Computed values

We ran r²SCAN on C12H8N2Te4 (P-1) (at 1 GPa) and found that its DOS within ~0.4 eV of EF is 0.082 states/eV per atom. Measurements on TiN (rock-salt (B1), Fm-3m) find a formation enthalpy of -338 kJ/mol (293 K). We ran MACE-MPA-0 (machine-learned potential) on B3 TiN and found that its formation energy per atom is -1.44 eV/atom. When ZrPtS4 (P-1, no. 2) is calculated with rVV10, the hole eff. mass (directional harmonic avg.) is 0.931 mₑ and the energy relative to the ordered P2/m structure is -32.63 meV atom⁻¹. When Sc2TiPd (P4/mmm) is calculated with r²SCAN, the bulk modulus K is 94 GPa. We ran MS-B86bl on Ba2CoPO6 (Fm-3m, no. 225) and found that its total magnetic moment per atom is 0.40 μB/atom. We ran WC on In2TaNbO8 (P2, no. 3) and found that its calculated VBM–CBM gap is 3.27 eV. When AgGaS2 (P3m1, no. 156) (-1.5% uniaxial strain parallel to [11-20]) is calculated with HSE06, the average strain perpendicular to the loading direction is 3.063 %. Measurements on Ne (Fm-3m) find an optical gap of 17.59 eV (n=1 exciton in vacuum-ultraviolet absorption). We ran RS-DDH on Ne (P6_3/mmc, no. 194) and found that its calculated VBM–CBM gap is 21.11 eV. We ran LDA on ZrFeOs2B2 (Cmmm, no. 65) (120° magnetic spiral) and found that its DOS within ~0.4 eV of EF is 0.800 states/eV per atom and its largest atomic spin magnetic moment is 0.785 Bohr magnetons. We ran r²SCAN on Na3SiH7 (P4/mbm, no. 127) and found that its CBM effective mass is 0.51 mₑ. We ran PBEsol on U2NiZnSn2 (P-6m2, no. 187) and found that its volume per atom is 19.2 A^3/atom. We ran GFN1-xTB (tight binding) on AlB6As7 (R3, no. 146) and found that its hole eff. mass (directional harmonic avg.) is 0.200 mₑ, its arithmetic mean of the Voigt and Reuss shear moduli is 98.85 GPa, its E_VRH is 239.2 GPa, its elastic stiffness constant C11 is 279.2 GPa and its elastic stiffness constant C12 is 68.96 GPa.